Simulation summary

We ran HSE06 hybrid DFT on NbWS5 in P21/m and found that its calculated band gap is 0.00 eV.
We ran DD-RSH-CAM on NaBrF2 in R-3m (-3.6% biaxial strain in the (0001) plane, other dimensions held) and found that its calculated band gap is 5.65 eV.
We ran HSE06 hybrid DFT on IrFeNb₄Ta₂ in #6 (on the lattice of Ta2V4FeIr) and found that its calculated band gap is 0.00 eV.
We ran LAK on NiRu₄ in #71 and found that its calculated band gap is 0.00 eV.
We ran TM on PdPtFe₃Mn in #25 and found that its calculated band gap is 0.00 eV.
We ran r²SCAN+D3(BJ) on MgSbS₂I in #12 and found that its calculated band gap is 1.54 eV.
When VHf₃O₈ in #166 is calculated with HSE06 hybrid DFT, the calculated band gap is 0.00 eV.
When Cu₇Ag in #187 is calculated with vdW-DF, the calculated band gap is 0.00 eV.
We ran r²SCAN+SOC on TaNb₂SiGe₅ in #5 and found that its calculated band gap is 0.00 eV.
When In3Al3As4P2 in Cm (at 1 GPa) is calculated with HSE06 hybrid DFT, the calculated band gap is 1.75 eV.
We ran HSE06 hybrid DFT on Ag2C2N2SeS in Pm and found that its calculated band gap is 3.11 eV.
When MgTe in #166 is calculated with HSE06+D3(BJ), the calculated band gap is 2.48 eV. In experiments on MgTe (F-43m), the band gap is 3.5 eV (quoted in the Experimental column of Table 1).
We ran HSE06 hybrid DFT on ordered Hg₀.₅Zn₀.₅O in #166 and found that its calculated band gap is 2.37 eV.
When VBiSe₄ in #12 is calculated with DFT-LDA, the calculated band gap is 0.00 eV.
We ran HSE06 hybrid DFT on cubic Sn₂Bi₂O₇ (+2% uniaxial strain along [110], other dimensions held) and found that its calculated band gap is 3.80 eV. Experiment gives unstrained Sn2Bi2O7 (phase not stated) an optical gap of 2.79 eV (powder, direct-transition Tauc plot, UV-vis diffuse reflectance).
We ran HSE06 hybrid DFT on CrTe2 in Pnnm (-0.5% biaxial strain in the (001) plane) (remark: not the ground state) and found that its calculated band gap is 0.00 eV.